* tetragonal Ti₂FeNiPt₂Al₂ (P-4m2): r2SCAN meta-GGA shear modulus G 63.0 GPa, elastic modulus (E) 170 GPa, Poisson's ratio (μ) 0.35, calculated density 9.76 g/cm³, modulus of hydrostatic compression 187 GPa, elastic anisotropy index Aᵁ 1.5
* trigonal Ba₃Mg₂Cu₂Sb₄ (P-3m1): r2SCAN+rVV10 shear modulus G 31.2 GPa, elastic modulus (E) 76.3 GPa, Poisson's ratio (μ) 0.22, calculated density 5.38 g/cm³, modulus of hydrostatic compression 45.9 GPa, elastic anisotropy index Aᵁ 0.11
* tetragonal LaY₂In₉ (P4/mmm): r2SCAN meta-GGA shear modulus G 29.4 GPa, elastic modulus (E) 75.5 GPa, Poisson's ratio (μ) 0.28, calculated density 7.36 g/cm³, modulus of hydrostatic compression 58.5 GPa, elastic anisotropy index Aᵁ 0.02
* tetragonal Mn₃Co₄Al (I4/mmm): r2SCAN meta-GGA shear modulus G 126 GPa, elastic modulus (E) 313 GPa, Poisson's ratio (μ) 0.24, calculated density 7.79 g/cm³, modulus of hydrostatic compression 202 GPa, elastic anisotropy index Aᵁ 0.57
* Zn2SnO4 (Cmmm): r2SCAN meta-GGA shear modulus G 57.2 GPa, elastic modulus (E) 154 GPa, Poisson's ratio (μ) 0.35, calculated density 6.36 g/cm³, modulus of hydrostatic compression 164 GPa, elastic anisotropy index Aᵁ 1.7; vs expt.: Zn2SnO4 (inverse cubic spinel, Fd-3m): bulk modulus 150 GPa (300 K, high-pressure synchrotron powder XRD); Zn2SnO4 (spinel, Fd-3m): density 6.393 g/cm³ (X-ray density)
* trigonal La₆Co₂Pt (P-31m): r2SCAN+rVV10 shear modulus G 7.0 GPa, elastic modulus (E) 18.9 GPa, Poisson's ratio (μ) 0.36, calculated density 6.57 g/cm³, modulus of hydrostatic compression 21.2 GPa, elastic anisotropy index Aᵁ 5.4
* tetragonal TaMn₂Pt₉ (P4/mmm): r2SCAN meta-GGA shear modulus G 97.3 GPa, elastic modulus (E) 257 GPa, Poisson's ratio (μ) 0.32, calculated density 18.6 g/cm³, modulus of hydrostatic compression 242 GPa, elastic anisotropy index Aᵁ 0.36
* orthorhombic Mn₂InO₅ (Pbam): r2SCAN+U shear modulus G 61.7 GPa, elastic modulus (E) 164 GPa, Poisson's ratio (μ) 0.33, calculated density 5.89 g/cm³, modulus of hydrostatic compression 140 GPa, elastic anisotropy index Aᵁ 1.9
* stannite-type Cu₂HgSnTe₄: r2SCAN+rVV10 shear modulus G 20.3 GPa, elastic modulus (E) 53.8 GPa, Poisson's ratio (μ) 0.33, calculated density 6.68 g/cm³, modulus of hydrostatic compression 51.9 GPa, elastic anisotropy index Aᵁ 0.85; vs expt.: density 6.81 g/cm³ (tetragonal, calculated from lattice parameters, X-ray diffraction)
* tetragonal Zr₄TiZn₅ (P4/mmm): r2SCAN meta-GGA shear modulus G 53.0 GPa, elastic modulus (E) 138 GPa, Poisson's ratio (μ) 0.30, calculated density 6.93 g/cm³, modulus of hydrostatic compression 114 GPa, elastic anisotropy index Aᵁ 1.6
* orthorhombic La₅PdIn₂ (Pbam): r2SCAN meta-GGA shear modulus G 12.7 GPa, elastic modulus (E) 34.0 GPa, Poisson's ratio (μ) 0.34, calculated density 6.69 g/cm³, modulus of hydrostatic compression 24.8 GPa, elastic anisotropy index Aᵁ 7.3
* tetragonal Ba₂HfTe₂S₂ (I4/mmm): r2SCAN+rVV10 shear modulus G 28.3 GPa, elastic modulus (E) 71.9 GPa, Poisson's ratio (μ) 0.27, calculated density 5.91 g/cm³, modulus of hydrostatic compression 50.6 GPa, elastic anisotropy index Aᵁ 1.2
* anti-Ruddlesden-Popper Ca4Sb2O (I4/mmm): r2SCAN+rVV10 shear modulus G 38.0 GPa, elastic modulus (E) 92.8 GPa, Poisson's ratio (μ) 0.22, calculated density 3.95 g/cm³, modulus of hydrostatic compression 55.3 GPa, elastic anisotropy index Aᵁ 0.14
* tetragonal Ruddlesden-Popper Sr3Hf2O7 (I4/mmm): r2SCAN meta-GGA shear modulus G 86.4 GPa, elastic modulus (E) 216 GPa, Poisson's ratio (μ) 0.25, calculated density 6.89 g/cm³, modulus of hydrostatic compression 146 GPa, elastic anisotropy index Aᵁ 0.28
* sodalite-type Li₄Be₃(PO₄)₃Cl: r2SCAN meta-GGA shear modulus G 47.3 GPa, elastic modulus (E) 117 GPa, Poisson's ratio (μ) 0.23, calculated density 2.42 g/cm³, modulus of hydrostatic compression 73.1 GPa, elastic anisotropy index Aᵁ 0.17
* tetragonal LaFeO₄ (I4₁/amd): r2SCAN+U shear modulus G 28.2 GPa, elastic modulus (E) 77.6 GPa, Poisson's ratio (μ) 0.38, calculated density 4.76 g/cm³, modulus of hydrostatic compression 97.6 GPa, elastic anisotropy index Aᵁ 9.0
* monoclinic Sr₂Ag₃Sn₂ (C2/m): r2SCAN meta-GGA shear modulus G 24.7 GPa, elastic modulus (E) 62.2 GPa, Poisson's ratio (μ) 0.26, calculated density 6.66 g/cm³, modulus of hydrostatic compression 43.0 GPa, elastic anisotropy index Aᵁ 0.19
* monoclinic Sc₅Ni (C2/m): r2SCAN meta-GGA shear modulus G 36.1 GPa, elastic modulus (E) 91.0 GPa, Poisson's ratio (μ) 0.26, calculated density 3.60 g/cm³, modulus of hydrostatic compression 63.1 GPa, elastic anisotropy index Aᵁ 0.32
* beta-W: r2SCAN meta-GGA shear modulus G 144 GPa, elastic modulus (E) 375 GPa, Poisson's ratio (μ) 0.30, calculated density 18.9 g/cm³, modulus of hydrostatic compression 316 GPa, elastic anisotropy index Aᵁ 0.87; vs expt.: density 18900 kg/m³ (β-W); W (Im-3m): shear modulus 158 GPa, Young's modulus 400 GPa (bulk), Poisson's ratio 0.283 (298 K); W (bcc, Im-3m): bulk modulus 300 GPa (single crystal, 298 K, derived from measured single-crystal elastic constants)
* hexagonal YZrNi₈B₂ (P6/mmm): r2SCAN meta-GGA shear modulus G 87.0 GPa, elastic modulus (E) 226 GPa, Poisson's ratio (μ) 0.30, calculated density 7.86 g/cm³, modulus of hydrostatic compression 189 GPa, elastic anisotropy index Aᵁ 0.04
* YBiRu2O7 (Imma): r2SCAN meta-GGA shear modulus G 87.7 GPa, elastic modulus (E) 228 GPa, Poisson's ratio (μ) 0.30, calculated density 7.56 g/cm³, modulus of hydrostatic compression 188 GPa, elastic anisotropy index Aᵁ 0.02
* orthorhombic CaNiGa₄ (Cmcm): r2SCAN meta-GGA shear modulus G 47.0 GPa, elastic modulus (E) 117 GPa, Poisson's ratio (μ) 0.25, calculated density 6.10 g/cm³, modulus of hydrostatic compression 76.5 GPa, elastic anisotropy index Aᵁ 0.29
* tetragonal Sr₂MgZn (P4/mmm): r2SCAN meta-GGA shear modulus G 14.8 GPa, elastic modulus (E) 36.5 GPa, Poisson's ratio (μ) 0.23, calculated density 3.33 g/cm³, modulus of hydrostatic compression 22.8 GPa, elastic anisotropy index Aᵁ 0.85
* rhombohedral Ca₂Zn₁₆Al (R3m): r2SCAN meta-GGA shear modulus G 52.4 GPa, elastic modulus (E) 129 GPa, Poisson's ratio (μ) 0.23, calculated density 6.35 g/cm³, modulus of hydrostatic compression 80.2 GPa, elastic anisotropy index Aᵁ 0.05